antiperovskite Fe3RhN (Pm-3m): calculated and measured properties

Net moment
- calculated, PBEsol: 1.596 μB/atom
- calculated, LDA (VWN): 1.625 μB/atom
- calculated, r²SCAN+rVV10: 1.916 μB/atom
- calculated, LDA: 1.609 μB/atom
- calculated, HSEsol: 2 μB/atom
- calculated, revPBE: 1.812 μB/atom
- calculated, revTPSS: 1.779 μB/atom
- calculated, r²SCAN: 1.922 μB/atom
- calculated, PBE: 1.752 μB/atom
- expt.: 1.66 μB/atom (from the saturation magnetisation)